First-principles data

At the SevenNet-l3i5 (machine-learned potential) level, Mn5Co in Cmmm shows a volume of 10.7 A^3/atom. According to GGA-PBEsol, a neutral platinum vacancy (VPt) (4-fold site) in Sr$_{2}$Pt$_{3}$PdAl$_{4}$ in P$\bar{4}$m2, #115 (supercell size: 30 atoms) has a N(E) within ~0.4 eV of E$_{F}$ of 0.490 states/eV per atom. At the HSE level, a (010) slab of Hf$_{2}$N in Pnnm, #58 (5.4 Å thick) shows a N(E) within ~0.2 eV of E$_{F}$ of 0.841 states/eV per atom. According to PET-MAD-S 1.6 (machine-learned potential), niobium substituting for zirconium (NbZr) in Zr$_{2}$GaSb$_{3}$ in P$\bar{4}$m2, #115 (1 of 8 replaced) has an energy of substitution of 1.01 eV. According to optPBE-vdW, a (10$\bar{1}$0)-oriented film of Zr$_{6}$VGa$_{2}$ (around 13 Å in thickness, indices relative to the ordered structure's axes, outermost Ga exchanged for In) has a workfunction of 4.03 eV. At the r²SCAN level, a neutral aluminum antisite on the zirconium site (AlZr) in Zr$_{2}$FeAl$_{3}$ in R$\bar{3}$m, #166 (supercell size: 24 atoms) shows a N(E) within ~0.4 eV of E$_{F}$ of 0.607 states/eV per atom, a spin polarization around the Fermi energy of -1.57 %, a net spin magnetisation per cell of 8.539 Bohr magnetons and a largest local spin magnetic moment μ$_{spin}$ of 2.586 Bohr magnetons. At the SCAN+rVV10 level, the (101) surface of NbPd in P4/mmm (9.2 Å film) shows a surface formation energy of 2.40 J m⁻². At the SevenNet-0 (machine-learned potential) level, a (100) slab of LiMgBN$_{2}$ in I$\bar{4}$m2, #119 (11.3 Å thick) shows a surface formation energy of 0.61 J m⁻². According to PBEsol+DMFT, a (001) slab of V$_{4}$CuTe$_{8}$ in F$\bar{4}$3m, #216 (10.7 Å thick) has a calculated band gap of 0.00 eV. At the HSE level, GeS$_{2}$ in Fdd2, #43 (remark: doubtful: it relaxed to a cell whose proportions differ from the given one's by over 8%) shows a volume of 28.8 A^3/atom. Experiment gives GeS2 (Fdd2) a volume of 24.82 Å³/atom (diffraction). At the vdW-DF2 level, a (10$\bar{1}$0) slab of ZrNiGa in P$\bar{6}$2m, #189 (17.7 Å thick) (remark: doubtful: it includes the strain energy of another functional's geometry) shows a surface formation energy of 1.61 J m⁻². According to N12, CoPd2Al3 in P4/mmm (remark: doubtful: it includes the strain energy of another functional's geometry) has an E$_{f}$ of -0.79 eV per atom. At the vdW-DF3-opt2 level, ordered In$_{0.5}$Al$_{0.5}$P in Cm, #8 shows a calculated largest energy gap near the Fermi level of 1.480 eV and a calculated HOMO-LUMO energy gap ΔE$_{HL}$ of 1.480 eV. As measured, In0.5Al0.5P (alloy, F-43m) has a smallest direct gap of 2.69 eV (film, 5 K). According to HSE03, InGa3S6 in P1 has a calculated band gap of 2.68 eV. At the GGA-PBEsol level, NbPt$_{3}$Al$_{2}$ in P4/mmm, #123 (remark: without LO-TO splitting) shows a maximum zone-center phonon frequency (no LO-TO splitting) of 341 cm-1. According to HSE, a neutral Al-on-In antisite (site 1 of 3) in In3GaAl2As6 in Cm (36-atom cell, from the pure elements) (remark: doubtful: it includes the strain energy of another functional's geometry) has a defect formation enthalpy ΔH$_{f}$ of -0.58 eV.